{"formula": "CoAg", "sg": "Pm-3m, #221", "xc": "PET-OMat-S (machine-learned potential)", "average volume per atom [Å³ per atom]": 14}
{"formula": "HgZn5S6", "sg": "P3m1, #156", "xc": "PBE0@PBE", "calculated bandgap [eV]": 2.7}
{"formula": "GaAl3O6", "sg": "R3", "case": "-2% uniaxial strain along [11-20]", "xc": "DFT (PBEsol)", "mean strain normal to the load axis [%]": 0.548}
{"formula": "MgZn2S3", "sg": "P3m1, #156", "xc": "PBEsol+D3", "ΔH_f [eV per atom]": -1.1}
{"formula": "Al6PAs5", "sg": "Pm", "case": "-1.5% biaxial strain in the (001) plane", "xc": "PET-OMat-S (machine-learned potential)", "average volume per atom [Å³ per atom]": 23}
{"formula": "Pb2O3", "sg": "P21/c", "xc": "MACE-MPA-0 (machine-learned potential)", "average volume per atom [Å³ per atom]": 16, "experiment": "volume 15.28 Å³/atom (diffraction)"}
{"formula": "NbW2MoS8", "sg": "P3m1, #156", "case": "biaxially strained by -1% in the (0001) plane", "xc": "PBE+D3(BJ)", "density of states N(E) averaged over approximately E_F ± 0.4 eV [states/eV per atom]": 0.188, "strain energy per atom [meV/atom]": 3.368, "average of the two in-plane principal stresses (tension taken as positive) [GPa]": -2.929}
{"formula": "Pb2TiSnO6", "sg": "Pmm2", "case": "+0.75% biaxial strain in the (100) plane", "xc": "MACE-MPA-0 (machine-learned potential)", "strain energy per atom [meV/atom]": 0.782, "average of the two in-plane principal stresses (tension taken as positive) [GPa]": 1.203}
{"formula": "LiCd5O3F5", "sg": "R3m", "xc": "SevenNet-0 (machine-learned potential)", "average volume per atom [Å³ per atom]": 16}
{"formula": "Ge4S5Se2Te", "sg": "Cm", "xc": "PET-OMat-S (machine-learned potential)", "average volume per atom [Å³ per atom]": 22}
{"formula": "FeI2", "case": "2D slab, strained +2.4% along both in-plane axes", "xc": "RPBE", "magnetization M [μ_B/atom]": 1.3}
{"formula": "InGaS2", "case": "2D slab, uniaxial Δa/a_0 = +1% at fixed transverse dimensions, with a the shortest lattice vector", "xc": "PBE0@PBE", "E_vac − E_CBM [eV]": 3.9}